* W₂GeSiO₈ (Cmmm), N_O defect (next to 1 Si), with 6.25% nitrogen: PBEsol density of states within about 0.4 eV of the Fermi level 0.155 states/eV per atom
* ordered ZrS₀.₅Se₁.₅ (Cm): LDA calculated band gap 0.3 eV
* In₁₀Al₂AsPSb₁₀ (P1): PBE energy of formation -0.1 eV per atom
* FeNbSe4 (Cm), sheet, 1 layer: PBE+D3(BJ) work function 4.7 eV
* Si₆BiGe₅ (P1), dopant pair: middle: MACE-MPA-0 (machine-learned potential) interaction energy of the pair (negative for attraction) -0.286 eV
* (111) L12 NbZn₃ surface, t_film = 4.5 Å: PBEsol work function 4.3 eV
* Fe₄B₃ (C2/c): PET-OMat-S (machine-learned potential) lowest optical phonon at the zone centre (negative if imaginary) 156.1 cm⁻¹
* chalcopyrite copper aluminum diselenide: PBE (remark: doubtful) mean electronic relative permittivity 8.190, long-wavelength refractive index (mean over directions) 2.862 [measured: electronic permittivity = 6.3 (298 K, from refractive index squared), refractive index = 2.6 (chalcopyrite)]
* HfTaS₂Te₂, neutral V_Te defect in a sheet, 36 atoms/cell: PBEsol work function 4.7 eV
* (101̄0) α-tantalum hemicarbide surface, t_film = 5.4 Å: PET-MAD-S 1.6 (machine-learned potential) surface energy 3.7 J/m²
* (110) CoFe surface (Pm3̄m), t_film = 3.9 Å: PBE (remark: doubtful: the cells may differ in a second way, such as a distortion that only some of them made, so their differences needn't come from the stated change) density of states within about 0.2 eV of the Fermi level 3.167 states/eV per atom
* cubic strontium titanate, In_Ti defect, with 25% indium: PBE0 (remark: doubtful) net spin moment of the cell 0.497 μB, largest spin moment on one atom 0.054 μB
* hcp Ag (P63/mmc), (0001) surface, 9.5 Å film: MS2 (remark: doubtful: the k-mesh, or the interpolation on it, may be too coarse) work function 4.5 eV [measured: Ag (fcc, Fm-3m): work function = 4.3 eV]
* (110) NiAu surface (P4/mmm), t_film = 6.3 Å: PBE density of states within about 0.2 eV of the Fermi level 1.417 states/eV per atom, spin polarisation near the Fermi level -69.71 %, largest spin moment on one atom 0.579 μB
* wurtzite InSb (P63mc), Pb substituting for In, 12.5% Pb: PBE lattice constant a 4.726 Å, lattice constant c 7.723 Å, mean distance from the doped site to its 4 nearest neighbours 3.014 Å, change in volume per atom 2.304 %
* (101) collapsed tetragonal Ca122 surface, t_film = 7.3 Å: PBE (remark: doubtful) work function 4.6 eV [measured: CaFe2As2 (122-type iron arsenide, I4/mmm): work function = 2.7 eV ((001) face, photoemission spectroscopy)]
* HfSnSi₂O₈ (P1): HSE06 calculated band gap 5.1 eV
* VPtNi (Imm2): PBE volume 13 Å³ per atom
* alpha-quartz silica: PBEsol volume 13 Å³ per atom [measured: volume = 12.58 Å³/atom (diffraction)]
* Bi4Se3Te3 (C2/m): revPBE+D3 (remark: doubtful: it includes the strain energy of another functional's geometry) energy of formation -0.3 eV per atom
* K2HgAs (P63/mmc), (10-10) surface, 4.5 Å film: PBEsol surface energy 0.1 J/m²
* SiGe7 (P-43m), Al substituting for Ge (next to 4 Ge), 1 in 56: PBE lattice constant a 5.716 Å, mean distance from the doped site to its 4 nearest neighbours 2.475 Å, change in volume per atom -0.257 %
* marcasite FeTe2 (Pnnm), (010) surface, 9.2 Å film: PBEsol (remark: doubtful) work function 4.8 eV
* SrPbRu₂O₆ (I4̄2m): PBEsol volume 12 Å³ per atom
* BaMg₂Pb₂ (P4/nmm): PBEsol volume 30 Å³ per atom [measured: volume = 30.27 Å³/atom (diffraction)]
* (110) rock-salt zinc oxide surface (Fm3̄m), t_film = 6.0 Å: r²SCAN calculated smallest direct gap 0.462 eV [measured: bulk ZnO (P63mc): band gap = 3.2 eV (300 K)]
* Pt2GeSi (Pmma), (100) surface, 9.9 Å film: PBE mean distance to the nearest neighbour 2.469 Å, distance between the film's outermost nuclei 7.761 Å, shortest distance between two atoms 2.422 Å
* cubic barium stannate (Pm3̄m), neutral Snᵢ defect, 35-atom cell, chemical potentials of the pure elements: PBEsol (remark: doubtful) defect formation energy 8.3 eV
* lithium thiogallate (R3m), Pb_Li defect, 1/7 substitution: revPBE calculated widest gap near the Fermi level 0.538 eV, calculated gap between filled and empty levels 0.000 eV [measured: LiGaS2 (Pna21): optical gap = 4.02 eV (at 80 K, from a Tauc plot of absorption, on a single crystal)]
* (100) ordered InSb₀.₅As₀.₅ surface (P4̄m2), t_film = 6.8 Å: optB88-vdW (remark: doubtful: it includes the strain energy of another functional's geometry) surface energy 0.5 J/m²
* HfZrSSe2Te, sheet: PET-OMAD-S (machine-learned potential) energy of mixing from Hf2SSe2Te and Zr2SSe2Te as such sheets 0.416 meV/atom
* (100) CoPtGeSi surface (Pmn2₁), t_film = 5.2 Å: optB86b-vdW (remark: doubtful: it includes the strain energy of another functional's geometry) surface energy 2.0 J/m²